Si2S3 [R-3m]
functional: LDA
mean atomic volume: 17 Å³ per atom

monoclinic Sc2Co2RuIr [C2/m, no. 12]
functional: PBEsol
mean atomic volume: 14 Å³ per atom

LaAlGe2 [P-3m1]
functional: HSE06
mean atomic volume: 23 Å³ per atom

Hf3TiZn4 [Im-3m]
functional: PBEsol
mean atomic volume: 17 Å³ per atom

MgHg2Te3 [I-4m2]
functional: PBEsol
mean atomic volume: 34 Å³ per atom

Ca2MgN2 [C2/m], +0.5% biaxial strain in the (001) plane
functional: r2SCAN
mean atomic volume: 17 Å³ per atom

AgAsO3 [C2/m]
functional: HSE06
mean atomic volume: 12 Å³ per atom
experiment: AgAsO3 (Pca21): volume 13.57 Å³/atom (diffraction)

rhombohedral B7NP6 [R3, no. 146]
functional: r2SCAN
mean atomic volume: 11 Å³ per atom

trigonal CrZrAs2 [P-3m1, no. 164]
functional: r2SCAN+rVV10
mean atomic volume: 19 Å³ per atom

In3AlP2Sb2 [P3m1]
functional: MS-PBEl
mean atomic volume: 29 Å³ per atom

tetragonal Ta7Pt [I4/mmm, no. 139], under uniaxial strain of -1% in the [100] direction
functional: HSE06
mean atomic volume: 17 Å³ per atom

tetragonal Zr4NiGe [I422, no. 97]
functional: r2SCAN+rVV10
mean atomic volume: 19 Å³ per atom